Simulation summary

According to LDA, normal spinel MgAl2O4 has a volume of 9 Å³/atom. When it is measured, the volume is 9.45 Å³/atom (diffraction).

At the r2SCAN+rVV10+SOC level, hexagonal HfCuSn (P-6m2) shows a volume of 18 Å³/atom.

According to BLYP, tetragonal Rb2SeBr4 (I4/mmm) has a bulk modulus of 7 GPa.

According to PBEsol, Cu3VS2Te2 (Cmm2) (remark: doubtful) has a mean electronic relative permittivity of 10.18, a mean lattice thermal conductivity at 300 K of 8.010 W/(m K), a mean lattice thermal conductivity at 300 K with a single isotope of each element of 8.248 W/(m K) and a long-wavelength refractive index (mean over directions) of 3.191.

According to rSCAN, InBiO4 (P2/c) (remark: doubtful: it includes the strain energy of another functional's geometry) has a formation energy of -1.3 eV/atom.

According to LDA, monoclinic Ga2Al4PNAs4 (Cm) (+3% shear strain between [001] and [010]) has a calculated band gap of 0.3 eV.

According to LDA, orthorhombic VTaP2 (Pmc21) has a density of states within about 0.2 eV of the Fermi level of 0.390 states/eV per atom.

At the PET-OMAD-S (machine-learned potential) level, cubic NaAgS (F-43m) shows a shear modulus (Hill average) of 15.30 GPa, a Young's modulus (Hill average) of 41.07 GPa, an elastic constant C11 of 65.59 GPa, an elastic constant C12 of 32.11 GPa, an elastic constant C44 of 14.41 GPa and a Poisson's ratio (Hill average) of 0.342.